Calculated properties

Crystal; Space group; System; Method; Remark; Result; experiment
BaZnF4; Cmcm; -; PBEsol; -; volume 14.4 Å3/atom; BaZnF4 (Cmc21): volume = 14.85 Å³/atom (295 K, diffraction)
trigonal Ba2SeH2; #164; -; RPA@r²SCAN; -; E_form -1.29 eV per atom; -
rhombohedral CaHfN2; #166; -; HSE06; -; E_form -1.72 eV per atom; -
trigonal dimolybdenum carbide (Mo2C); #162; -; LDA; -; DOS near E_F (about ±0.2 eV) 0.655 states/eV per atom; -
HfCoGe2Si2; R3m; -; r2SCAN; -; "density ρ 7.569 g/cm³; average nearest-neighbor distance 2.383 Å; a-axis length 3.726 Å; cell length c 24.02 Å; ⟨d_NN⟩ (Hf site, 8-fold coordination) 2.804 Å"; -
rhombohedral BeZn3Te4; #160; sheared by +2.25% between the [1-100] and [0001] axes; HSE06; -; calculated band-gap energy 2.57 eV; -
cubic barium fluoride; #225; +1.6% biaxial (110) strain at constant perpendicular cell length; r2SCAN; -; "ΔE vs. the undeformed cell 3.165 meV per atom; mean in-plane stress (negative in compression) 2.096 GPa"; -
tetragonal CuPd2In3; #123; -; r²SCAN+SOC; -; DOS near E_F (about ±0.2 eV) 0.311 states/eV per atom; -
RbBiTe2; R-3m; -; PET-OMAD-S (machine-learned potential); -; "G_VRH 15.13 GPa; polycrystalline Young's modulus (Hill) 37.57 GPa; C11 42.86 GPa; C12 9.22 GPa; C13 17.72 GPa; C33 44.49 GPa"; -
orthorhombic HgTa2O6; #44; -; MACE-MPA-0 (machine-learned potential); -; volume 13.5 Å3/atom; -
tetragonal Na2AgAsS4; #82; -; BEEF-vdW; without LO-TO splitting; maximum zone-center phonon frequency (no LO-TO splitting) 378 cm-1; -
tetragonal HfPtNiSi2; #119; -; HSE12; without LO-TO splitting; maximum zone-center phonon frequency (no LO-TO splitting) 532 cm-1; -
LiTaN2; I-42d; -; SOGGA11; -; calculated minimum direct band gap 2.555 eV; -
tetragonal SrCu2Te2; #139; uniaxial strain ∥ [100]: -1.2%; r2SCAN; -; calculated minimum direct band gap 0.628 eV; -
tetragonal Ti4NbCo; #123; -; HSEsol; -; "DOS near E_F (about ±0.2 eV) 0.776 states/eV per atom; near-E_F spin polarization -0.30 %; largest single-site spin moment (m_max) 1.529 μ_B"; -
rhombohedral K2BaSrI6; #146; -0.5% equibiaxial strain in (0001); r²SCAN0; -; calculated minimum direct band gap 6.123 eV; -
Er2BiTe; R-3m; on the lattice of Y2BiTe; r2SCAN; -; net magnetization 1.34 μB/atom; -
orthorhombic Nb4SiCN2; #25; -; PBEsol; doubtful: the average over energy may be far from the value at the Fermi level itself, and can even change the other way; DOS near E_F (about ±0.2 eV) 0.443 states/eV per atom; -
orthorhombic Sc2O2ClBr; #25; -; r²SCAN+D3(BJ); -; volume 19.3 Å3/atom; -
tetragonal SrNi2As2; #139; +3% biaxial (100) strain at constant perpendicular cell length; PBEsol; -; "DOS near E_F (about ±0.2 eV) 0.613 states/eV per atom; ΔE vs. the undeformed cell 16.34 meV per atom; mean in-plane stress (negative in compression) 4.497 GPa"; -
tetragonal BeZn2CdSe4; #111; in the unit cell of BeZn2CdS4; evGW@r²SCAN; -; calculated minimum direct band gap 3.608 eV; -
cubic WCu3; #221; -; HSE03; "doubtful; without LO-TO splitting"; maximum zone-center phonon frequency (no LO-TO splitting) 197 cm-1; -
trigonal Mg2Cd2SSe3; #156; -; HSE06; without LO-TO splitting; maximum zone-center phonon frequency (no LO-TO splitting) 355 cm-1; -
scheelite-type yttrium orthovanadate; -; -; r2SCAN; -; "C33 223.6 GPa; C44 61.81 GPa; Hill-averaged Poisson ratio 0.317; polycrystalline longitudinal sound velocity 7.114 km s⁻¹; transverse elastic wave velocity in the polycrystal 3.681 km s⁻¹; θ_D from elastic constants 538.5 K"; YVO4 (I41/amd): Poisson's ratio = 0.33 (single crystal, Nd-doped)